Calculated properties

Q: What does GGA-PBE give for the (100) surface of tetragonal ZrOS (14.4 Å film)?
A: The CBM depth below vacuum is 4.60 eV.

Task: estimate the RPBE+D3 result for the (11-20) surface of rhombohedral ordered GaP0.5Sb0.5 [R-3m] (3.7 Å film).
Answer: DOS within ~0.2 eV of EF 0.415 states/eV per atom

Q: What does PW91 give for As substituting for Se in a sheet of SnSSe (8.33% As) (remark: doubtful)?
A: The work function Φ is 6.03 eV.

Q: What does r²SCAN give for monoclinic PdNi [C2/m]?
A: The net spin moment is 0.57 μB/atom.

Task: estimate the LDA result for the neutral Ge vacancy in orthorhombic ordered Si0.5Ge0.5O2 [Cmmm] (24-atom cell) (remark: doubtful).
Answer: total spin magnetic moment of the cell 0.446 μ_B and largest local spin magnetic moment μ_spin 0.058 μ_B

Q: What does PBE+D3(BJ) give for a 2D sheet of CdCl2-type NiI2 [R-3m] (1 layer) (remark: not the ground state)?
A: The cleavage energy is 0.28 J m⁻².

Q: What does PBE0@PBE give for O-site F (2-fold site) in tetragonal Na3NO3 [I4cm] (8.33% F)?
A: The calculated largest spacing between adjacent energy levels near the Fermi level is 2.803 eV, the calculated HOMO-LUMO gap is 2.803 eV, the total spin magnetic moment of the cell is 1 μ_B and the largest local spin magnetic moment μ_spin is 0.265 μ_B.

Q: What does r2SCAN+D4 give for monoclinic Bi2InSb3Te9 [Cm] (remark: doubtful: it includes the strain energy of another functional's geometry)?
A: The E_f is -0.21 eV atom⁻¹.

Q: What does LAK give for the neutral Te vacancy in trigonal Sn3STe2 [P-3m1] (24-atom cell)?
A: The calculated largest spacing between adjacent energy levels near the Fermi level is 0.444 eV and the calculated HOMO-LUMO gap is 0.444 eV.

Task: estimate the revPBE result for the (11-20) surface of δ-WN [P-6m2] (5.7 Å film) (remark: doubtful).
Answer: DOS within ~0.2 eV of EF 0.335 states/eV per atom

Q: What does PET-OMAD-S (machine-learned potential) give for S-site P in a sheet of TaS2 (1 in 24)?
A: The substitution energy E_sub is 1.60 eV.

Q: What does PET-OMAD-S (machine-learned potential) give for Zr2TiN3 [P2/m]?
A: The K0 is 245 GPa.

Q: What does HSE06@PBE give for orthorhombic Al2GaAs3 [Imm2]?
A: The calculated band gap Eg is 2.06 eV.

Q: What does GGA-PBEsol give for the (010) surface of orthorhombic Mg3Cu5 [Amm2] (12.0 Å film)?
A: The E_surf is 1.49 J m⁻².

Task: estimate the LDA result for triclinic HfZrV2S8 [P1] (remark: doubtful: it includes the strain energy of another functional's geometry).
Answer: E_f -1.30 eV atom⁻¹

Task: estimate the GGA-PBE result for Ta-site Ti (site 2 of 2) in monoclinic ZrTa4C5 [C2/m] (1 in 12) (remark: doubtful: it includes the strain energy of another functional's geometry).
Answer: substitution energy E_sub -0.77 eV

Q: What does HSE06 give for the (100) surface of tetragonal ordered AlP0.4As0.6 [I-4m2] (5.9 Å film)?
A: The calculated Eg^dir is 1.120 eV.

Q: What does r²SCAN give for Zr-site Ta in monoclinic ordered Zr0.5Ti0.5Si [P21/m] (25% Ta)?
A: The DOS within ~0.4 eV of EF is 0.337 states/eV per atom.

Q: What does PBE+D4 give for neutral antisite Hg on the S sublattice (site 1 of 6) in trigonal Cd2HgS3 [P3m1] (36-atom cell, from the pure elements) (remark: doubtful: it includes the strain energy of another functional's geometry)?
A: The energy of formation is 1.98 eV.

Q: What does revPBE give for the (001) surface of galena (PbS) (11.8 Å film)?
A: The valence band maximum below the vacuum level is 4.25 eV.
In experiments on PbS (Fm-3m), the ionisation energy is 5 eV (photoemission threshold).

Q: What does PBE+D3 give for the (111) surface of cubic Cs2SnI6 [Fm-3m] (20.0 Å film)?
A: The valence band maximum below the vacuum level is 5.60 eV.
As measured, Cs2SnI6 (Fm-3m) has an ionisation energy of 5.94 eV (powder, 300 K, UPS).

Task: estimate the optB88-vdW result for the (001) surface of AuGa [Pnma] (9.7 Å film).
Answer: work function Φ 4.54 eV

Q: What does GGA-PBEsol give for ZrMo3Te8 [Pm]?
A: The DOS within ~0.4 eV of EF is 0.530 states/eV per atom.

Q: What does GGA-PBEsol give for the (010) surface of ZrCoH3 [Cmcm] (20.6 Å film)?
A: The distance between the top and bottom atomic planes of the slab is 19.50 Å and the shortest interatomic distance d_min is 1.550 Å.